Computed values

formula  symmetry  case  method  remark  result  experiment
InSbSTe2  #160  2D form, 1 layer  PBE+D3(BJ)  doubtful: the gap is so narrow that the bands may be inverted  hole mass (harmonic mean over directions) 0.350 m_e  -
WMoS2Se2  #156  neutral missing selenium atom (next to 3 W), 24-atom cell  PBE+D3(BJ)  -  mean outward shift of the defect site's first shell of neighbours -0.064 Å; largest shift of a host atom 0.079 Å  -
TiGeSi(010) surface  #43  4.3 Å film  LDA  -  calculated band gap 0.00 eV  -
low cristobalite (SiO2)  -  (001) surface plane, 5.3 Å film  GGA-PBEsol  -  electron affinity 4.42 eV  SiO2 (phase not stated): electron affinity 0.9 eV
Ge3Si3N8  #6  oxygen replacing nitrogen (site 4 of 8), 1 in 16  GGA-PBEsol  -  lattice constant a 7.874 Å; lattice constant b 2.994 Å; lattice constant c 7.909 Å; mean distance from the doped site to its 3 nearest neighbours 1.899 Å; change in volume per atom 1.390 %  -
GeBiSbTe4  #160  2D form, 2 layers  r²SCAN+rVV10  -  mean distance to the nearest neighbour 3.005 Å; height between the outermost atoms 24.85 Å; mean spacing of the layers 13.95 Å  -
MoN  #194  neutral missing nitrogen atom, 32-atom cell, Mo-rich  PET-MAD-S 1.6 (machine-learned potential)  -  formation energy 0.41 eV  -
PtPdCo2Si3Ge  #6  -  GGA-PBE  -  density 8.661 g/cm³; mean distance to the nearest neighbour 2.350 Å; lattice constant a 5.339 Å; lattice constant b 3.446 Å; lattice constant c 6.005 Å; β of the conventional cell 90.80 °  -
Pb2SnSe2Te  #44  -  GGA-PBEsol  -  lattice constant a 4.344 Å; lattice constant b 6.180 Å; lattice constant c 13.06 Å; density 7.751 g/cm³; mean distance to the nearest neighbour 3.022 Å; shortest distance between two atoms 2.997 Å  -
In6AlGaN8  #8  -  PET-OMat-S (machine-learned potential)  doubtful: the cell and its end members may not have kept one structure  energy of mixing from In3AlN4 and In3GaN4 in the C2/m structure 0.692 meV/atom  -
TaMoSe4  #8  -  PBE+D3(BJ)  -  volume 20.3 Å³ per atom  -
calcite-type InBO3  #167  -  r²SCAN  -  lattice constant a 4.850 Å; lattice constant c 15.51 Å  a = 4.823, c = 15.456 Å (calcite type)
Ag2Ta2S3Te3  #38  lead replacing silver, 1 in 6  GGA-PBE  -  substitution energy 0.51 eV  -
2H graphite (C)  -  2D form, 1 layer  LDA  -  work function 4.49 eV  C (graphene, P63/mmc): work function 4.39 eV (monolayer, threshold X-PEEM)
AlBNP  P-6m2  Ti substituting for Al, 1 in 9  PBE+D3(BJ)  doubtful: the moment doesn't fit the electron count, so bands are partly filled on this k-mesh  net spin moment of the cell 0.552 μB; largest spin moment on one atom 0.036 μB  -
InTaO4  -  (001) film, about 8 Å thick, with Se for the outermost O  HSE06@PBE  -  electron affinity 5.14 eV  -